Calculated properties

- nickeline (nickel monoarsenide) in P6_3/mmc, (0001) in-plane biaxial strain of -2.4%: LDA volume 13.2 Å³ per atom; vs experiment: unstrained NiAs (P63/mmc): volume 14.07 Å³/atom (diffraction)
- NbNiSi in F-43m, under 6 GPa pressure: LDA volume 14.0 Å³ per atom
- Pd2Ge in P63/mmc: MACE-MPA-0 (machine-learned potential) volume 15.4 Å³ per atom
- Al2SbBi in R3m: r²SCAN volume 31.0 Å³ per atom
- MgCdZnO3 in P-3m1, (11-20) in-plane biaxial strain of -1%: GGA-PBEsol volume 10.5 Å³ per atom
- zinc-blende HgSe in F-43m, +3% biaxial strain in the (001) plane: PET-OMAD-S (machine-learned potential) volume 29.1 Å³ per atom; vs experiment: unstrained HgSe (F-43m): volume 28.15 Å³/atom (diffraction)
- In2Ga2AlAs5 in R3m, -1% uniaxial strain along [1-100]: GGA-PBE volume 25.9 Å³ per atom
- CaMnSO2 in P4/mmm, under 6 GPa pressure: MACE-MPA-0 (machine-learned potential) volume 13.9 Å³ per atom
- ordered Mg0.75Zn0.25O in P4/mmm: WC volume 9.5 Å³ per atom
- TaW4C5 in P-6m2, (0001) in-plane biaxial strain of +1.5%: SevenNet-l3i5 (machine-learned potential) volume 10.9 Å³ per atom
- zinc blende aluminum monophosphide: PET-MAD-S 1.6 (machine-learned potential) volume 20.5 Å³ per atom
- simple cubic elemental antimony: PBE+D3(BJ) volume 28.7 Å³ per atom; vs experiment: volume 31.55 Å³/atom (diffraction)
- LaCo2BP in Cmcm: GGA-PBE volume 14.3 Å³ per atom
- Fe4Co3Ni in Cmmm: MACE-MPA-0 (machine-learned potential) volume 11.7 Å³ per atom
- cubic Ba2BiTaO6, (001) in-plane biaxial strain of +1.6%: GGA-PBE volume 16.7 Å³ per atom
- ordered Ge0.25Si0.75O2 in C2, (001) in-plane biaxial strain of +2%: rigid-ion Morse (force field) volume 15.3 Å³ per atom
- SiO2 (silicon(IV) oxide) in I4_1/amd: non-SCC DFTB (tight binding) volume 8.2 Å³ per atom; vs experiment: SiO2 (P3221): volume 12.58 Å³/atom (298 K, diffraction)
- CaAl2Si2 in P-3m1, (0001) in-plane biaxial strain of +2%: r²SCAN volume 21.7 Å³ per atom; vs experiment: unstrained CaAl2Si2 (P-3m1): volume 21.11 Å³/atom (diffraction)
- In4PAs3 in Pm: GGA-PBEsol volume 27.5 Å³ per atom
- Cu2TiWO6 in R-3: GGA-PBEsol volume 10.4 Å³ per atom
- β-trisilicon tetranitride in P6_3/m, (0001) in-plane biaxial strain of -0.5%: PBEsol+D3(BJ) volume 10.3 Å³ per atom; vs experiment: unstrained Si3N4 (P63/m): volume 10.40 Å³/atom (295 K, diffraction)
- 4H-SnS2 in P63mc: PBE+D3(BJ) volume 22.6 Å³ per atom
- ScTlMo2O8 in P-3m1, -2.4% uniaxial strain along [0001]: PET-OMat-S (machine-learned potential) volume 18.7 Å³ per atom
- Ti3Ni3Al2 in Pm, (001) in-plane biaxial strain of +2%: SevenNet-0 (machine-learned potential) volume 13.8 Å³ per atom